Crystal & Symmetry & System & Method & Remark & Result & measured \\
\hline
tetragonal TiAu$_{2}$ & I4/mmm, no. 139 & - & revPBE+D3 & in its own antiferromagnetic order & net spin moment 0.00 μB per atom & - \\
honeycomb sodium iridate & - & - & rev-vdW-DF2 & - & a 5.495 Å; unit cell dimension b 9.484 Å; unit-cell parameter c 5.574 Å; unit-cell angle β 109.53 deg & a = 5.427, b = 9.395, c = 5.614 Å (monoclinic honeycomb, single crystal, x-ray diffraction, on the paper's own axes) \\
NiWO4 & P2/c & - & r2SCAN+rVV10, with HSE06's ε∞ & - & static k value 14.7 & static permittivity = 19.7 (298 K, eps33, at 5-500 kHz) \\
pyrite-type manganese diselenide & - & - & r2SCAN+D4 & - & volume 21.6 Å³/atom & volume = 22.02 Å³/atom (diffraction) \\
orthorhombic dilithium metasilicate (Li$_{2}$SiO$_{3}$) & Cmc2$_{1}$, no. 36 & at the r2SCAN geometry & r2SCANh & - & theoretical energy gap 6.97 eV & - \\
hexagonal dinickel phosphide (Ni$_{2}$P) & P$\bar{6}$2m, no. 189 & - & BLYP & - & net spin moment 0.00 μB per atom & - \\
gray arsenic & R$\bar{3}$m, no. 166 & - & revTPSS & - & isotropic modulus of rigidity 33.5 GPa; isotropic Young's modulus 81.0 GPa; Poisson coefficient ν in the isotropic approximation 0.209; second-order elastic constant C$_{11}$ 133 GPa; second-order elastic constant C$_{12}$ 43.5 GPa; second-order elastic constant C$_{13}$ 28.4 GPa & Young's modulus = 75.8 GPa, C11 = 130.2 GPa (single crystal, ultrasonic pulse echo), C12 = 19.7 GPa (α-As), C13 = 62.3 GPa (α-As) \\
Th7Rh3 & P63mc & - & revTPSS & - & E$_{f}$ -0.51 eV per atom & formation enthalpy = -757.3 kJ/mol (hexagonal, 298 K) \\
Zr5Pb3 & P63/mcm & - & vdW-DF-cx & - & E$_{f}$ -0.32 eV per atom & formation enthalpy = -404 kJ/mol (give or take 0.032, by direct synthesis calorimetry) \\
C15 Laves phase CeIr$_{2}$ & - & - & DFT (PBE) & - & net spin moment 0.00 μB per atom & - \\
B2 nickel titanium & - & - & BEEF-vdW & - & net spin moment 0.00 μB per atom & - \\
ZnAl2O4 spinel & Fd-3m & - & revPBE+D3 & without LO-TO splitting & highest Γ-point phonon frequency 762 cm⁻¹ & highest zone-centre phonon = 758 cm⁻¹ (single crystal, Raman) \\